First-principles data

Crystal	Symmetry	Case	Method	Remark	Result	experiment
Nd3Ni13B2	P6/mmm, no. 191	-	r2SCAN+D4	in its own antiferromagnetic order; 4f moments left out	net moment 0.0 μB per atom	Nd3Ni13B2 (phase not stated): saturation moment per atom = 0.381 μB (4.2 K, at 9 T)
lacunar spinel GaV4Se8	F-43m	-	B3LYP	-	net moment 0.5 μB per atom	GaV4Se8 (rhombohedral lacunar spinel, R3m): saturation moment per atom = 0.06462 μB (single crystal, in a saturating field, SQUID magnetometry)
rhombohedral neodymium aluminate	-	-	RPBE	4f levels left out	calculated least direct gap 4.46 eV	-
rutile magnesium fluoride	P42/mnm, no. 136	-	DFT (PBE)	-	static permittivity 6	static permittivity = 5.5
chalcopyrite cadmium silicon phosphide	-	-	optB86b-vdW	-	isotropic shear modulus 38.8 GPa; isotropic Young's modulus 100 GPa; isotropic Poisson's ratio 0.289; elastic constant C11 118 GPa; elastic constant C12 57.6 GPa; elastic constant C13 63.7 GPa	-
inverse Heusler Fe2CoSi	F-43m	-	optB86b-vdW	-	net moment 1.2 μB per atom	saturation moment per atom = 1.248 μB (inverse Heusler Xa (Hg2CuTi type))
NaCl-type lithium hydride	-	on the r2SCAN structure	RPA	-	cohesive energy 2.36 eV per atom	cohesive energy = 112.5 kcal/mol (298 K)
bismuth telluroiodide	P3m1, no. 156	-	OFR2	-	energy of formation -0.4 eV per atom	formation enthalpy = -82.58 kJ/mol (298 K, EMF data of Aliev and Babanly 2008)
fergusonite samarium niobate	-	-	PBE+D3	of the electrons alone, at long wavelengths	refractive index 2.19; birefringence 0.117	-
LaPt	Cmcm, no. 63	-	revPBE+D3	-	lattice constant a 3.906 Å; lattice constant b 10.965 Å; lattice constant c 4.515 Å	a = 3.974, b = 11.037, c = 4.558 Å (on the paper's own axes)
garnet-type Co3Al2Si3O12	-	-	DFT-LDA	-	bulk modulus 197 GPa	-
BGO (bismuth germanate)	-	-	revPBE	-	elastic constant C33 84.1 GPa; elastic constant C44 35.7 GPa; elastic constant C66 35.7 GPa	C44 = 43.6 GPa (single crystal, 298 K)
alunite (KAl3(SO4)2(OH)6)	-	-	rev-vdW-DF2, Reuss's bound, as under hydrostatic pressure	-	bulk modulus 58 GPa	-
rock-salt lead selenide	Fm-3m, no. 225	-	r2SCANh	-	energy of formation -0.7 eV per atom	formation enthalpy = -99.5 kJ/mol, or -0.516 eV/atom (298.15 K, recalculated from 473-573 K data, electrochemical cell)
lithium iodate	P63, no. 173	-	DFT (PBE)	-	electronic permittivity 3.60	electronic permittivity = 3.06 (along c, measured optical dielectric tensor)
spinel zinc chromite	-	-	r2SCAN+D3	the highest of several; with HSE06's ε∞	LO phonon at Γ 723 cm⁻¹	-
GdPt	Pnma, no. 62	-	BEEF-vdW	-	spin moment of Gd 6.97 μB	-
K3Mo10O30	C2/m, no. 12	-	revTPSS	-	lattice constant a 18.951 Å; lattice constant b 7.584 Å; lattice constant c 10.186 Å; cell angle β 119.58 degrees	-
AsSeI	P21/c, no. 14	-	PBE0	it relaxed far from the starting structure	energy of formation -0.2 eV per atom	-
rhodochrosite (MnCO3)	R-3c	-	HSE06+D3	D3 may have made this false	calculated least direct gap 5.53 eV	-
CaPtO3	Cmcm	-	revTPSS	-	bulk modulus 160 GPa	-
AuGa2	Fm-3m, no. 225	-	PBE+D3	-	elastic constant C33 94.3 GPa; elastic constant C44 23.2 GPa; elastic constant C66 23.2 GPa	-
xenotime yttrium phosphate	I41/amd, no. 141	-	r2SCAN meta-GGA	-	volume 12 Å³ per atom	volume = 11.90 Å³/atom (diffraction)
β-GaS	P63/mmc	-	LAK	-	longitudinal speed of sound 4.40 km/s; transverse speed of sound 2.39 km/s; Debye temperature 249 K	Debye temperature = 215 K (hexagonal)